DFT results

Task: estimate the r2SCAN result for monoclinic KAgTl$_{2}$O$_{2}$ (Cm) (using the KNaTl$_{2}$O$_{2}$ cell parameters) (remark: without LO-TO splitting).
Answer: highest optical phonon frequency at Γ 363 cm^-1

Q: What does PBEsol give for monoclinic BaGeAs$_{2}$O$_{8}$ (C2/m) ((001)-plane biaxial strain: -1%) (remark: without LO-TO splitting)?
A: The highest optical phonon frequency at Γ is 902 cm^-1.

Q: What does MACE-MPA-0+D3(BJ) (machine-learned potential) give for Sb2SSeTe (P21/m, no. 11) (+3% biaxial strain parallel to (010), zero out-of-plane strain) (remark: without LO-TO splitting)?
A: The highest optical phonon frequency at Γ is 228 cm^-1.

Task: estimate the r2SCAN result for tetragonal V$_{8}$Ir (I4/mmm) (remark: without LO-TO splitting).
Answer: highest optical phonon frequency at Γ 345 cm^-1

In experiments on ZnGa2Se4 (alloy, I-42m), the highest zone-centre phonon is 265.3 cm⁻¹ (Raman).
Task: estimate the HSE06 result for ZnGa2Se4 (P-42m) (remark: without LO-TO splitting).
Answer: highest optical phonon frequency at Γ 274 cm^-1

Q: What does HSE03 give for cubic NbCo$_{2}$Ti (Fm$\bar{3}$m) (remark: without LO-TO splitting)?
A: The highest optical phonon frequency at Γ is 259 cm^-1.

Task: estimate the HISS result for tetragonal IrNiIn$_{4}$ (P4/mmm) (using the IrNiSn$_{4}$ cell parameters) (remark: without LO-TO splitting).
Answer: highest optical phonon frequency at Γ 184 cm^-1

Task: estimate the r2SCAN result for La3Au3SbP2H3 (R3) (remark: without LO-TO splitting).
Answer: highest optical phonon frequency at Γ 1217 cm^-1

Q: What does PBEsol give for tetragonal CaAl$_{2}$Te$_{4}$ (P4/nbm) ((001)-plane biaxial strain: +1%) (remark: without LO-TO splitting)?
A: The highest optical phonon frequency at Γ is 362 cm^-1.

Q: What does r2SCAN give for Ra2LaPO6 (Fm-3m) (remark: without LO-TO splitting)?
A: The highest optical phonon frequency at Γ is 730 cm^-1.

Task: estimate the HSE12s+SOC result for cubic CaLiZrIn (F$\bar{4}$3m) (remark: without LO-TO splitting).
Answer: highest optical phonon frequency at Γ 304 cm^-1

Q: What does PBEsol give for monoclinic RbNaMgO$_{2}$ (C2/c) (external pressure of 20 GPa) (remark: without LO-TO splitting)?
A: The highest optical phonon frequency at Γ is 749 cm^-1.